FeGa2N3 (iron gallium nitride) [I-4m2] by hybrid DFT (HSE06) → theoretical Eg^dir 3.42 eV
CdAl2SnSb4 [I-4] by hybrid DFT (HSE06) → theoretical Eg^dir 0.74 eV
BaSr2GaO4F [I4/mcm] by hybrid DFT (HSE06) → theoretical Eg^dir 5.86 eV
Cu2MgTe2 (copper magnesium telluride) [P-3m1] by HSE06+D3 → theoretical Eg^dir 1.99 eV, calculated density 6.55 g/cm^3
WSeS [Cm] by hybrid DFT (HSE06) → theoretical Eg^dir 2.05 eV [lab value: WSeS (alloy, P63/mmc): optical gap 1.77 eV (1 layer, micro-photoluminescence peak)]
Si2Te3 [C2/m] by hybrid DFT (HSE06) → theoretical Eg^dir 2.53 eV, calculated density 3.72 g/cm^3, energy relative to competing phases 25 meV atom⁻¹ [lab value: Si2Te3 (P-31c): band gap 2.2 eV, density 4.39 g/cm³]
intermetallic TiAuTl [F-43m] by hybrid DFT (HSE06) → theoretical Eg^dir 1.13 eV
Cs3Cu2NbTe4I2 [I-42m] by hybrid DFT (HSE06) → theoretical Eg^dir 2.40 eV, theoretical band-gap energy (incl. SOC) 2.23 eV
TiGe2O6 [P4_2/mnm] by hybrid DFT (HSE06) → theoretical Eg^dir 3.27 eV
MgAlPS [P3m1] by hybrid DFT (HSE06) → theoretical Eg^dir 3.83 eV, calculated density 2.20 g/cm^3, energy relative to competing phases 57 meV atom⁻¹
HgZnSe2 (mercury zinc selenide) [I-42d] by HSE06+D3 → theoretical Eg^dir 1.07 eV, theoretical band-gap energy (incl. SOC) 0.95 eV, calculated density 7.06 g/cm^3, energy relative to competing phases 5 meV atom⁻¹
sulvanite-type Cu3TaSe4 by hybrid DFT (HSE06) → theoretical Eg^dir 3.10 eV, theoretical band-gap energy (incl. SOC) 2.49 eV, calculated density 6.00 g/cm^3, energy relative to competing phases -127 meV atom⁻¹ [lab value: band gap 2.35 eV (sulvanite)]
CuAl4As3TeSe [Imm2] by hybrid DFT (HSE06) → theoretical Eg^dir 1.43 eV, theoretical band-gap energy (incl. SOC) 1.35 eV
Sb4TeSe5 [P2_1] by r2SCAN+rVV10 → theoretical Eg^dir 1.13 eV
TlCu2SbS4 [P3_121] by hybrid DFT (HSE06) → theoretical Eg^dir 1.66 eV, theoretical band-gap energy (incl. SOC) 1.62 eV, calculated density 5.19 g/cm^3, energy relative to competing phases 42 meV atom⁻¹
BaNbO2N [Pmc2_1] by hybrid DFT (HSE06) → theoretical Eg^dir 2.78 eV
AuAlO2 (gold aluminum oxide) [R-3m] by hybrid DFT (HSE06) → theoretical Eg^dir 2.67 eV, theoretical band-gap energy (incl. SOC) 1.68 eV
ZnInSbTe [R3m] by hybrid DFT (HSE06) → theoretical Eg^dir 1.03 eV
AgIn2AsS2 [P-4m2] by DFT (r2SCAN) → theoretical Eg^dir 0.30 eV
MgAlRhO4 [Imma] by DFT (r2SCAN) → theoretical Eg^dir 1.29 eV
Dy6BiO12 [R-3] by hybrid DFT (HSE06) (remark: 4f levels left out) → theoretical Eg^dir 1.44 eV
orthorhombic CsMgH3 by hybrid DFT (HSE06) → theoretical Eg^dir 4.02 eV
AlGe2P [Pmm2] by hybrid DFT (HSE06) → theoretical Eg^dir 0.80 eV
Li4O(O2) [P-6m2] by hybrid DFT (HSE06) → theoretical Eg^dir 4.83 eV
akimotoite (MgSiO3) [R-3] by hybrid DFT (HSE06) → theoretical Eg^dir 8.30 eV, calculated density 3.82 g/cm^3 [lab value: density 3.81 g/cm³ (ilmenite, from X-ray cell); MgSiO3 (enstatite, Pbca): band gap 8.8 eV (300 K, normal-incidence specular reflectance)]
Mg3BeS4 (magnesium beryllium sulfide) [R3m] by DFT (r2SCAN) → theoretical Eg^dir 3.16 eV
TlCuO (thallium copper oxide) [Pnma] by r2SCANh → theoretical Eg^dir 1.73 eV, calculated density 7.85 g/cm^3, energy relative to competing phases 37 meV atom⁻¹
In3GaS4 [P21/m] by r2SCAN+rVV10 → theoretical Eg^dir 2.18 eV
MoO3 (molybdenum oxide) [P2_1] by hybrid DFT (HSE06) → theoretical Eg^dir 2.81 eV [lab value: MoO3 (orthorhombic alpha-MoO3, Pnma): smallest direct gap 3.2 eV (nanostructure, diffuse reflectance spectroscopy)]
BPH4 [Amm2] by hybrid DFT (HSE06) → theoretical Eg^dir 6.00 eV
TaON [I41md] by hybrid DFT (HSE06) → theoretical Eg^dir 3.06 eV [lab value: TaON (C2/m): smallest direct gap 2.59 eV (powder, optical)]
Cd2SeS [Pmc21] by hybrid DFT (HSE06) → theoretical Eg^dir 1.80 eV, theoretical band-gap energy (incl. SOC) 1.73 eV